Simulation summary

AuZn$_3$ (space group Pm-3m, #221), constrained to the AuNi$_3$ lattice | HSE | calculated band gap: 0.00 eV [expt.: unstrained AuZn3 (primitive cubic, Pm-3n): band gap 0 eV (a metal, no gap)]
ordered Ti$_{0.5}$Zr$_{0.5}$TaSi (space group I4mm, #107) | r2SCAN+SOC | density of electronic states g(E) within roughly 0.2 eV on either side of the Fermi level: 0.468 states/eV per atom
Ni$_6$AlSi (space group P4/mmm, #123) | r²SCAN | a: 3.497 Å | c-axis lattice parameter: 6.986 Å | ρ: 7.917 g/cm³ | average distance from each atom to its closest neighbor: 2.446 Å
Zr$_2$Bi (space group I4/mmm, #139), constrained to the Ti$_2$Bi lattice | rMS-RPBEl | density of electronic states g(E) within roughly 0.2 eV on either side of the Fermi level: 0.747 states/eV per atom
CsCP (space group R3m, #160) | r²SCAN | ρ: 2.340 g/cm³ | average distance from each atom to its closest neighbor: 2.146 Å | a: 5.247 Å | c-axis lattice parameter: 15.70 Å | average distance from the Cs site to its 3 nearest neighbors: 3.264 Å
CaZn$_2$SO$_6$ (space group R-3, #148) | GGA-PBEsol | G$_H$: 60.45 GPa | Young's modulus (Voigt–Reuss–Hill average): 154.7 GPa | ν$_H$: 0.280 | v$_L$ (polycrystal): 6.617 km/s | aggregate shear-wave velocity V$_S$: 3.659 km/s
Cu2Al (space group P4/nmm) | GGA-PBEsol | atomic volume: 13.2 Å^3/atom
SrBe$_2$PAs (space group I4mm, #107) | r²SCAN | effective mass of electrons: 0.57 m_e
H5NF2 (space group Imm2) | PBEsol+D3(BJ) | lowest Γ-point phonon frequency excluding acoustic modes (imaginary reported as negative): 109.7 cm^-1
Ta$_2$GaC MAX phase, ε$_{biax}$ = +1.2% in the (0001) plane | SevenNet-l3i5 (machine-learned potential) (remark: without LO-TO splitting) | maximum zone-center phonon frequency (no LO-TO splitting): 582 cm^-1
ordered Zn$_2$Sn$_{0.75}$Ge$_{0.25}$O$_4$ (space group Cm, #8) | MACE-MPA-0 (machine-learned potential) | atomic volume: 11.9 Å^3/atom
ordered CdSe$_{0.125}$Te$_{0.875}$ (space group P-42m, #111) | PET-MAD-S 1.6 (machine-learned potential) (remark: without LO-TO splitting) | maximum zone-center phonon frequency (no LO-TO splitting): 166 cm^-1
HfNi (space group P4/nmm, #129) | MACE-MPA-0 (machine-learned potential) | lowest Γ-point phonon frequency excluding acoustic modes (imaginary reported as negative): 86.79 cm^-1
TaVGa (space group Imma, #74), ε$_{biax}$ = +0.5% in the (100) plane | HSE (remark: without LO-TO splitting) | maximum zone-center phonon frequency (no LO-TO splitting): 398 cm^-1
LiHg$_2$BSe$_4$ (space group I-4, #82), ε$_{biax}$ = -3% in the (001) plane | r²SCAN | a: 5.558 Å | c-axis lattice parameter: 11.65 Å | ρ: 6.781 g/cm³ | average distance from each atom to its closest neighbor: 2.268 Å | shortest Li–X distance (X in the first shell): 2.478 Å | distance from Li to its farthest first-shell neighbor: 2.478 Å
BaSrZnP2 (space group Cmc21) | HSE | a: 4.298 Å | lattice parameter b: 16.71 Å | c-axis lattice parameter: 7.504 Å | ρ: 4.341 g/cm³ | average distance from each atom to its closest neighbor: 2.747 Å
Hf$_3$GeO$_8$ (space group I-42m, #121) | GGA-PBEsol | average high-frequency dielectric constant: 4.948 | orientationally averaged refractive index in the long-wavelength limit: 2.224 | Δn (n$_e$ − n$_o$): -0.084
Cu$_5$SnSi (space group P4/mmm, #123) | HSE | E$_{form}$: 0.00 eV/atom
CuAl (space group P2/m, #10) | GGA-PBEsol | electron-phonon coupling constant λ: 0.296 | electron mean free path (EMFP) at 300 K: 14.50 nm
La2Ni2SiP (space group P-6m2) | r²SCAN (remark: doubtful: two programs disagree under PBEsol) | c-axis resistivity–mean free path product: 458.1 10⁻¹⁶ Ω m²
La$_4$Pd$_2$Zn$_2$BC (space group I4/mmm, #139), under uniaxial strain of -1.2% in the [100] direction | GGA-PBEsol | density of electronic states g(E) within roughly 0.2 eV on either side of the Fermi level: 0.668 states/eV per atom | strain energy: 0.497 meV atom⁻¹ | uniaxial stress (tension positive): -0.556 GPa
K$_2$SrSnS$_4$ (space group I-42m, #121), ε$_{biax}$ = -1.5% in the (001) plane | GGA-PBEsol | lowest Γ-point phonon frequency excluding acoustic modes (imaginary reported as negative): 71.06 cm^-1 | average high-frequency dielectric constant: 4.907 | orientationally averaged refractive index in the long-wavelength limit: 2.215 | Δn (n$_e$ − n$_o$): 0.078
CaF$_2$ (space group Pnnm, #58) | DFT-LDA | E$_{form}$: -4.09 eV/atom [expt.: CaF2 (Fm-3m): formation enthalpy -290.3 kcal/mol, or -4.196 eV/atom]
post-perovskite CaSnO$_3$, under uniaxial strain of -2% in the [100] direction | QSGW | calculated band gap: 5.90 eV [expt.: unstrained CaSnO3 (Pnma): band gap 4.4 eV (powder, diffuse reflectance)]